Simulation summary

Calculations on ordered Ta0.5Nb0.5N (No. 44) with DFT-PBEsol yield a calculated minimum vertical band gap of 0.636 eV. Calculations on ZrPtSi2 (Pmc21) (+1% uniaxial strain along [010]) with DFT-PBEsol yield a calculated energy band gap of 0.00 eV. Calculations on rutile RuO2 with DFT (LDA) yield a near-Fermi-level density of states (DOS, window half-width ≈ 0.2 eV) of 0.547 states/eV per atom, a polycrystalline shear modulus in the Voigt-Reuss-Hill approximation of 89.29 GPa, an E_Hill of 244.5 GPa, an elastic tensor component C11 of 331.6 GPa, an elastic tensor component C12 of 306.8 GPa and an elastic tensor component C13 of 238.4 GPa. Calculations on Cs2SnSiO4 (P-3m1) with PW91 yield a near-Fermi-level density of states (DOS, window half-width ≈ 0.2 eV) of 0.391 states/eV per atom. Calculations on RuV3O8 (No. 47) with DFT-PBEsol yield a near-Fermi-level density of states (DOS, window half-width ≈ 0.4 eV) of 0.598 states/eV per atom, a spin polarisation in the vicinity of the Fermi level of 7.63 % and a largest local spin magnetic moment μ_spin of 0.238 μ_B. Calculations on TiSi (No. 65) (-2% uniaxial strain along [001]) with DFT-PBEsol yield a near-Fermi-level density of states (DOS, window half-width ≈ 0.2 eV) of 0.548 states/eV per atom, an energy relative to the unstrained structure of 3.690 meV/atom and a σ_uniaxial (tensile > 0) of -4.113 GPa. Calculations on AlB7N8 (Imm2) with PBE+D3(BJ) yield a unit cell dimension a of 2.576 Å, a b of 26.61 Å, a lattice parameter c of 4.530 Å, a theoretical density of 2.296 g/cc and a mean nearest-neighbour distance of 1.477 Å. With DFT-PBE, we obtain for tetragonal K2SnCl6 (No. 128) (+1.2% biaxial strain in the (001) plane) an out-of-plane strain normal to (001) of -1.052 %. Calculations on rock-salt ZrN (Fm-3m) with WC yield a near-Fermi-level density of states (DOS, window half-width ≈ 0.2 eV) of 0.332 states/eV per atom and an average band velocity magnitude at E_F of 10.22 10⁵ m/s. With DFT-PBE, we obtain for a 2D sheet of TiZrPTe2 (+2.4% uniaxial strain in its plane, at right angles to a shortest lattice vector) a calculated energy band gap of 0.00 eV. With PBE+U, we obtain for Rb2VFeF8 (No. 13) an E_form of -3.04 eV per atom. With DFT-PBEsol, we obtain for Hf2RhGa (No. 47) a volume of 17.2 Å³/atom. Calculations on TiWCo6 (P4/mmm) with EAM (force field) (remark: without LO-TO splitting) yield a highest phonon wavenumber at q = 0 (without LO–TO splitting) of 318 cm⁻¹. Calculations on Tl2TiF6 (No. 164) with GW (G₀W₀@PBE) yield a calculated energy band gap of 7.45 eV. Calculations on ordered In0.75Al0.25N (No. 8) (+1.5% biaxial strain in the (001) plane) with RPBE yield an average electron effective mass of 0.05 m₀. Calculations on ordered CdSe0.5Te0.5 (No. 156) (at 4 GPa) with DFT-r2SCAN yield a volume of 29.5 Å³/atom. Calculations on Hf2NbO6 (No. 164) (+0.75% uniaxial strain along [1-100]) with PET-OMAD-S (machine-learned potential) yield a volume of 10.4 Å³/atom. Calculations on PtPdGe2 (P21) with DFT-r2SCAN yield a near-Fermi-level density of states (DOS, window half-width ≈ 0.2 eV) of 0.284 states/eV per atom. Calculations on Ga2ScB3N6 (No. 156) with LAK yield a calculated energy band gap of 1.84 eV. Calculations on TiNb3Ni12 (No. 25) with DFT-PBE yield a unit cell dimension a of 4.212 Å, a b of 10.23 Å and a lattice parameter c of 4.543 Å. Calculations on CsMn2Ta3O10 (No. 123) with PBE+U yield a volume of 14.9 Å³/atom. With DFT-PBEsol, we obtain for epsilon-Fe3N a near-Fermi-level density of states (DOS, window half-width ≈ 0.2 eV) of 0.859 states/eV per atom, a spin polarisation in the vicinity of the Fermi level of -35.14 % and a largest local spin magnetic moment μ_spin of 1.960 μ_B. Measurements on it find an ordered moment of 2 μB (powder, for Fe, SQUID magnetometry). Calculations on ZrWN2 (No. 174) (-1% biaxial strain in the (0001) plane) with DFT-PBEsol yield a volume of 11.4 Å³/atom. Calculations on Ru (No. 225) with DFT-PBEsol (remark: doubtful) yield a theoretical density of 12.57 g/cc and a mean nearest-neighbour distance of 2.663 Å. In the lab, Ru (P63/mmc) shows a density of 12.2 g/cm³ (at STP). Calculations on CaF2-type NiSi2 with DFT-PBE yield a volume of 13.5 Å³/atom. As measured, it has a volume of 13.17 Å³/atom (diffraction). With DFT-PBEsol, we obtain for Ru2FeSn (Fm-3m) a calculated energy band gap of 0.00 eV. With GFN1-xTB (tight binding), we obtain for Mo4S3Se5 (Pm) (-0.5% uniaxial strain along [100]) (remark: doubtful: it relaxed to a cell whose proportions differ from the given one's by over 8%) an average electron effective mass of 0.90 m₀. Calculations on ordered CdS0.875Se0.125 (No. 156) with DFT-PBEsol yield a volume of 25.2 Å³/atom. Calculations on CrFeNi2 (No. 47) (+0.8% biaxial strain in the (001) plane) with SevenNet-l3i5 (machine-learned potential) yield an energy relative to the unstrained structure of 1.555 meV/atom and a mean in-plane stress σ_∥ (positive = tensile) of 2.813 GPa. Calculations on KSbO3 (No. 62) with PET-OMAD-S (machine-learned potential) (remark: doubtful) yield a ΔE relative to R-3 of 116.0 meV/atom. With optB88-vdW, we obtain for LiIr2Sn (No. 225) an E_form of -0.30 eV per atom. Calculations on auricupride (AuCu3) (+0.8% biaxial strain in the (001) plane) with BLYP yield a volume of 14.4 Å³/atom. As measured, unstrained AuCu3 (Pm-3m) has a volume of 13.08 Å³/atom (diffraction).